formula; symmetry; case; functional; remark; result; experimental value
CSiO4; I41md; -; DFT (PBEsol); -; θD^el 747.9 K; -
SrPbBiTaO6; Amm2; Amm2 order with 100% unlike pairs; SevenNet-0 (machine-learned potential); -; mean atomic volume 18 Å^3/atom; -
wurtzite CdTe; P63mc; started as Cmc21; DFT (PBEsol); -; E_form -0.4 eV per atom; CdTe (zincblende, F-43m): formation enthalpy = -0.479 eV/atom
tetragonal ThPt₂Si₂; P4/nmm, #129; under biaxial strain of -1% in the (001) plane; DFT (PBEsol); -; mean atomic volume 17 Å^3/atom; -
TiSi2O6; C222; at 4 GPa; DFT (PBE); doubtful; electron effective mass 2.89 mₑ; -
tetragonal Ga₂Te₅; I4/m, #87; -; r²SCAN+D3(BJ); -; calculated VBM–CBM gap 1.0 eV; Ga2Te5 (I4/m): smallest direct gap = 1.36 eV (film, optical absorption corrected for scattering)
Pb2AlNbO6; P4/mmm; -; r2SCAN meta-GGA; -; calculated VBM–CBM gap 1.2 eV; -
trigonal WMoS₂Se₂; P3m1, #156; -; GLLB-SC; -; hole eff. mass (directional harmonic avg.) 0.778 mₑ; -